Simulation summary

AlMg$_{2}$NaSe$_{3}$S (Cm) / GGA-PBEsol / volume 25.1 Å³/atom
ordered Mg$_{0.2}$Cd$_{0.6}$Zn$_{0.2}$S$_{0.6}$Se$_{0.4}$ (Cm) / HSE / volume 25.1 Å³/atom
CdHg4SSe4 (Imm2) / PET-OMat-S (machine-learned potential) / volume 29.9 Å³/atom
Zr3Pd4SbPAs2 (Fmm2) / r²SCAN / volume 20.7 Å³/atom
ordered Mg$_{6}$ZnIn$_{1.5}$Ga$_{0.5}$ (P$\bar{6}$) / r²SCAN / volume 20.9 Å³/atom
PtTa$_{3}$ (Pm$\bar{3}$n) / vdW-DF-cx / volume 17.1 Å³/atom
Nb$_{5}$Ta (F$\bar{4}$3m) / HSE / volume 18.4 Å³/atom
VHf$_{3}$S$_{4}$Se$_{4}$ (Pm) / r²SCAN+D3(BJ) / volume 22.4 Å³/atom
ordered Cd$_{0.75}$Zn$_{0.25}$S$_{0.75}$Se$_{0.25}$ (Pmm2) / PET-OMAD-S (machine-learned potential) / volume 24.0 Å³/atom
HfCu$_{2}$S$_{2}$Se (C2/m) / r²SCAN / volume 19.8 Å³/atom
Ir$_{9}$NbHf$_{2}$ (P$\bar{3}$m1) / HSE / volume 15.0 Å³/atom
WMo6 (I4/mmm) / r²SCAN / volume 15.7 Å³/atom
calcium metagermanate (I4/mcm) / rigid-ion Morse (force field) / volume 10.5 Å³/atom; vs experiment: CaGeO3 (Pnma): volume = 10.32 Å³/atom (diffraction)
CuPtPd$_{5}$Co$_{4}$Fe (Pm) / EAM (force field) / volume 13.1 Å³/atom
HgSnZnMgTe$_{4}$ (C2) / GGA-PBEsol / volume 34.9 Å³/atom
Hf2Ir2CoNiAl2 (P-4m2) / MACE-MPA-0 (machine-learned potential) / volume 15.0 Å³/atom